Calculated properties

[PBE] L10 NiFe (P4/mmm), -0.75% uniaxial strain along [001]: cell parameter a = 2.522 Å, unit cell dimension c = 3.548 Å, mass per unit volume = 8.431 g/cm^3, average nearest-neighbor distance ⟨dNN⟩ = 2.515 Å, shortest Ni nearest-neighbour distance = 2.515 Å, maximum first-shell Ni–neighbour separation r_max = 2.522 Å [measured: unstrained NiFe (tetrataenite, P4/mmm): a = 2.533, c = 3.582 Å (X-ray diffraction), density = 8.275 g/cm³ (calculated from cell)]
[PBE+D3(BJ)] tetragonal Ga₂Ca₃O₅Cl₂ (#139), +1% strain applied along the [110] axis: cell parameter a = 3.846 Å, unit cell dimension c = 23.03 Å, mass per unit volume = 4.002 g/cm^3, average nearest-neighbor distance ⟨dNN⟩ = 2.221 Å, shortest Ca nearest-neighbour distance = 2.404 Å, maximum first-shell Ca–neighbour separation r_max = 2.893 Å
[r2SCAN] orthorhombic Tl₆SiGeF₁₄ (#65), at 6 GPa: cell parameter a = 10.66 Å, length of lattice vector b = 10.69 Å, unit cell dimension c = 5.761 Å, mass per unit volume = 8.058 g/cm^3, average nearest-neighbor distance ⟨dNN⟩ = 2.093 Å, shortest Si nearest-neighbour distance = 1.688 Å
[PBEsol] antiperovskite InCo₃N: cell parameter a = 3.799 Å, mass per unit volume = 9.256 g/cm^3, average nearest-neighbor distance ⟨dNN⟩ = 2.057 Å [measured: a = 3.854 Å (powder diffraction)]